DFT results

[BLYP] rock salt zirconium nitride (Fm-3m): atomic volume = 12.6 Å³ per atom; vs measured: volume 11.99 Å³/atom (diffraction)
[SevenNet-l3i5 (machine-learned potential)] ordered Mg0.5Hg0.5 (R-3m) (remark: doubtful: it relaxed to a cell whose proportions differ from the given one's by over 8%): atomic volume = 23.1 Å³ per atom; vs measured: Mg0.5Hg0.5 (Pm-3m): volume 20.35 Å³/atom (diffraction)
[PBEsol] ordered In0.5Ga0.5As0.5Sb0.5 (Pm): atomic volume = 28.4 Å³ per atom
[PBE] V5Cu4Ga4 (I4/m): atomic volume = 13.8 Å³ per atom
[MACE-MPA-0 (machine-learned potential)] Fe3Co3Pt2 (Pmmm), +0.75% uniaxial strain along [100]: atomic volume = 12.8 Å³ per atom
[PBEsol] VNbCP (P-6m2), -1.6% biaxial strain in the (10-10) plane: atomic volume = 11.8 Å³ per atom
[PBEsol] BAlAsBi (P3m1): atomic volume = 20.1 Å³ per atom
[WC] IrPt3 (P4/mmm): atomic volume = 14.9 Å³ per atom